{"compound": "trigonal SrMn2As2 (11-20)", "space_group": "P-3m1, no. 164", "system": "5.9 Å thick film", "method": "DFT-PBEsol", "remark": "not the ground state", "surface energy per unit area [J/m2]": 0.9}
{"compound": "PbSnS2", "space_group": "Amm2", "system": "sheet, 3 layers", "method": "r²SCAN+rVV10", "⟨dNN⟩ [Å]": 2.615, "separation of the outermost nuclei along the surface normal [Å]": 14.58, "average spacing between adjacent layers [Å]": 5.849}
{"compound": "hexagonal AlCu", "space_group": "P-6m2, no. 187", "system": "Ge_Al defect, sublattice concentration 1/18", "method": "DFT-PBE", "lattice parameter a [Å]": 2.791, "lattice parameter c [Å]": 4.101, "mean distance between the dopant and its 12 nearest neighbours [Å]": 2.728, "change in cell volume per atom [%]": 0.615}
{"compound": "triclinic ReSb4", "space_group": "P-1, no. 2", "method": "PET-OMAD-S (machine-learned potential)", "ΔHf [eV per atom]": 0.2}
{"compound": "orthorhombic TlAlPAs", "space_group": "Pmm2, no. 25", "method": "optB88-vdW", "calculated electronic gap between occupied and empty levels [eV]": 0.113}
{"compound": "hexagonal HfN", "space_group": "P63/mmc, no. 194", "method": "DFT-PBEsol", "ΔHf [eV per atom]": -2.0, "experiment": "HfN (Fm-3m): formation enthalpy -373.6 kJ/mol (298.15 K)"}
{"compound": "tetragonal LuOs2Si2 (100)", "space_group": "I4/mmm, no. 139", "system": "4.1 Å thick film", "method": "DFT-PBE", "remark": "doubtful: it includes the strain energy of another functional's geometry", "surface energy per unit area [J/m2]": 2.4}
{"compound": "monoclinic ZrSnS2Se2", "space_group": "Pm, no. 6", "system": "freestanding sheet, layer count 1", "method": "hybrid DFT (HSE06)", "calculated band gap [eV]": 0.4}
{"compound": "rhombohedral CoTiO3 (0001)", "space_group": "R-3, no. 148", "system": "4.7 Å thick film", "method": "DFT-PBE", "⟨dNN⟩ [Å]": 1.863, "film thickness measured between the outermost atomic centers [Å]": 2.476, "minimum nearest-neighbour distance [Å]": 1.845}
{"compound": "As2S3", "system": "freestanding sheet", "method": "revTPSS", "calculated band gap [eV]": 2.2}
{"compound": "monoclinic SnPb3Ge4Si4", "space_group": "Cm, no. 8", "method": "DFT-PBEsol", "volume [Å³/atom]": 27}
{"compound": "tetragonal SnO2 (100)", "space_group": "I-4, no. 82", "system": "10.0 Å thick film", "method": "DFT (LDA)", "calculated band gap [eV]": 1.7, "experiment": "SnO2 (P42/mnm): band gap 3.6 eV (n-type)"}
{"compound": "LiNbO3-type ZnSnO3", "method": "DFT (LDA)", "ΔHf [eV per atom]": -1.9}
{"compound": "tetragonal MgZrRuIn (110)", "space_group": "P4mm, no. 99", "system": "9.3 Å thick film", "method": "DFT-PBEsol", "surface energy per unit area [J/m2]": 1.5}
{"compound": "triclinic Cd2Sn2GeO8", "space_group": "P-1, no. 2", "system": "Cr_Sn defect, sublattice concentration 1/4", "method": "hybrid DFT (HSE06)", "remark": "doubtful", "calculated width of the largest electronic gap close to EF [eV]": 2.189}
{"compound": "CrTaS4", "space_group": "P-6m2", "system": "neutral Cr vacancy, 24-atom cell, from the pure elements", "method": "PET-OMat-S (machine-learned potential)", "remark": "doubtful: it includes the strain energy of another functional's geometry", "ΔEf [eV]": 4.4}
{"compound": "trigonal MgAl2", "space_group": "P-3m1, no. 164", "method": "SevenNet-l3i5 (machine-learned potential)", "volume [Å³/atom]": 19}
{"compound": "monoclinic ordered In0.5Al0.5Sb0.25P0.25As0.5", "space_group": "Pm, no. 6", "system": "Mg_In defect (next to 1 As, 1 P and 2 Sb), x_Mg = 12.5%", "method": "DFT (r2SCAN)", "calculated electronic gap between occupied and empty levels [eV]": 0.000}
{"compound": "trigonal TiSiC2 (11-20)", "space_group": "P3m1, no. 156", "system": "4.9 Å thick film", "method": "SevenNet-l3i5 (machine-learned potential)", "surface energy per unit area [J/m2]": 1.8}
{"compound": "orthorhombic tridymite (SiO2)", "space_group": "C2221, no. 20", "method": "DFT-PBEsol", "volume [Å³/atom]": 15, "experiment": "volume 15.08 Å³/atom (diffraction)"}
{"compound": "monoclinic ordered GeS0.5Te0.5", "space_group": "Cm, no. 8", "system": "neutral S_Ge defect (next to 2 S and 1 Te), vs. pure elements, 36 atoms/cell", "method": "PET-MAD-S 1.6 (machine-learned potential)", "ΔEf [eV]": 0.6}
{"compound": "orthorhombic PdNiInSb (100)", "space_group": "Pmn21, no. 31", "system": "5.5 Å thick film", "method": "r²SCAN+rVV10", "remark": "doubtful: it includes the strain energy of another functional's geometry", "surface energy per unit area [J/m2]": 1.3}
{"compound": "monoclinic ordered In0.6Al0.2Ga0.2As", "space_group": "Cm, no. 8", "method": "DFT-PBEsol", "remark": "doubtful: the gap is so narrow that the bands may be crossed or inverted", "calculated band gap [eV]": 0.1}
{"compound": "cubic ordered BeTe0.75Se0.25", "space_group": "P-43m, no. 215", "method": "PBE+D3(BJ)+SOC", "volume [Å³/atom]": 20}